rhombohedral B₅AlN₄Sb₂ [R3, No. 146]
functional: HSE06
remark: doubtful: it includes the strain energy of another functional's geometry
formation energy per atom: -0.03 eV atom⁻¹

cubic Co₃Si [Pm-3m, No. 221]
functional: rev-vdW-DF2
incompressibility: 248 GPa

BaB6 [Pm-3m]
functional: HSE06
VRH Poisson's ratio: 0.148
longitudinal wave velocity of the polycrystalline aggregate: 8.801 km/s
polycrystalline shear wave velocity: 5.654 km/s
Debye temperature derived from elastic moduli: 831.0 K
expt.: Debye temperature = 824 K

tetragonal BeMg₃S₄ [I-42m, No. 121], using the BeCd₃S₄ cell parameters
functional: r²SCAN
electron effective mass: 0.27 m₀

Cs3TaSe4 [I-42m], at 1.5 GPa
functional: GLLB-SC
hole effective mass m_h* harmonically averaged over directions: 1.870 m₀

Mn5SeTe4 [I-4m2], spins ferromagnetic
functional: r²SCAN
net spin moment: 2.50 μB per atom

monoclinic Sc₆SnGeTe₄ [C2/m, No. 12]
functional: r²SCAN
DOS within ~0.4 eV of E_F: 0.463 states/eV per atom

tetragonal TeO₂Br₂ [P4/mmm, No. 123]
functional: rev-vdW-DF2
calculated electronic band gap: 0.00 eV

trigonal HfTaSe₄ [P-3m1, No. 164], (0001) plane strained biaxially by +1%
functional: rev-vdW-DF2
DOS within ~0.2 eV of E_F: 0.425 states/eV per atom
total energy per atom referenced to zero strain: 1.912 meV atom⁻¹
avg. in-plane stress (+ = tension): 1.393 GPa

MgCu2TiSe4 [I-4]
functional: r²SCAN
cell volume per atom: 22.8 Å^3/atom

orthorhombic IrCo₅Ag₂ [Amm2, No. 38], ε_[001] = +1%, uniaxial
functional: PBEsol
cell volume per atom: 12.7 Å^3/atom

double perovskite La₂ZnPtO₆
functional: TM
hole effective mass m_h* harmonically averaged over directions: 1.887 m₀

KGeVCl6 [C2], spins parallel
functional: PBEsol
largest local magnetic moment (spin contribution): 1.941 μ_B

tetragonal Y₄AuZn [P4/mmm, No. 123]
functional: r²SCAN
calculated electronic band gap: 0.00 eV

TiMoS4 [P-6m2], -1% biaxial strain in the (0001) plane
functional: r²SCAN+D3(BJ)
cell volume per atom: 18.1 Å^3/atom

rhombohedral CrSiTe₃ [R-3, No. 148]
functional: PBE0
largest local magnetic moment (spin contribution): 3.439 μ_B
expt.: ordered moment = 2.86 μB (layered rhombohedral, single crystal, for Cr, 2 K, dc magnetization)

monoclinic Ir₃PtPd₃Al [C2/c, No. 15]
functional: r²SCAN
formation energy per atom: -0.15 eV atom⁻¹

orthorhombic Ti₃Pd₃GeSi₂ [Imm2, No. 44]
functional: LDA
hole effective mass m_h* harmonically averaged over directions: 0.909 m₀

monoclinic CsCr₅Se₈ [C2/m, No. 12], at 2 GPa
functional: PBEsol+DMFT
maximum dynamically screened moment of a d shell in the paramagnetic state: 3.181 μ_B
largest equal-time local magnetic moment of any d shell: 3.395 μ_B

Sr4Zr3O10 [I4/mmm], +3% uniaxial strain along [100], other dimensions held
functional: TM
calculated electronic band gap: 3.24 eV

tetragonal Nb₃MoRu₂ [P4/mmm, No. 123], ε_[001] = -1.5%, uniaxial
functional: r²SCAN
average lateral strain: 0.445 %

RbTiPO5 [Pna21], at 2.5 GPa
functional: r²SCAN
calculated direct band gap: 3.592 eV
expt.: RbTiPO5 (Pna21) at ambient pressure: optical gap = 3.44 eV (along a, polarized transmission)

scheelite-type SrMoO₄, at 12 GPa
functional: r²SCAN
cell volume per atom: 13.0 Å^3/atom
expt.: SrMoO4 (I41/a) at ambient pressure: volume = 14.71 Å³/atom (diffraction)

monoclinic Mg₂ZrCrN₄ [P2/m, No. 10]
functional: PBEsol
cell volume per atom: 10.2 Å^3/atom